DFT results

When monazite NdPO₄ is calculated with HSE06, the B_0 is 121 GPa. Measurements on NdPO4 (P21/c) find a bulk modulus of 127 GPa (polycrystal).
When La3S4 in I-43d is calculated with vdW-DF-cx, the magnetization M is 0.00 Bohr magnetons per atom.
We ran B3LYP on ZrS₃ in No. 11 (remark: it relaxed far from the starting structure) and found that its computed energy gap is 2.54 eV. In the lab, ZrS3 (P21/m) shows a band gap of 2.0 eV (roughly, at an unstated temperature).
We ran r²SCAN+D3 on CuAlTe₂ in No. 122 and found that its cell volume per atom is 26.9 Å^3/atom.
We ran optB88-vdW on Cs₂CuNbSe₄ in No. 70 and found that its lattice parameter along the a axis is 5.821 Å, its b lattice parameter is 14.493 Å and its c-axis lattice parameter is 25.305 Å. Measurements on it find a = 5.804, b = 14.486, c = 25.418 Å (293 K, X-ray diffraction, on the paper's own axes).
We ran revPBE+D3 on CeRh₃ in No. 221 and found that its E_f is -0.60 eV/atom.
When HgTe in No. 216 is calculated with r²SCAN+D4, the E_f is -0.18 eV/atom. Measurements on HgTe (F-43m) find a formation enthalpy of -32.2 kJ/mol (cubic, 298 K).
When NaBaP3O9 in P212121 is calculated with revTPSS, the cell volume per atom is 14.5 Å^3/atom. Experiment gives NaBaP3O9 (P212121) a volume of 14.02 Å³/atom (diffraction).
We ran LDA on Cs2KMnF6 in Fm-3m and found that its local spin moment on Mn is 3.10 Bohr magnetons.
When defect chalcopyrite HgGa₂S₄ is calculated with PBE, the E_f is -0.55 eV/atom.
We ran r²SCAN+D4 on TiCl4 in P21/c and found that its E_f is -1.89 eV/atom.
We ran BEEF-vdW, Reuss's bound, as under hydrostatic pressure on kagome metal CsTi₃Bi₅ and found that its B_0 is 16 GPa.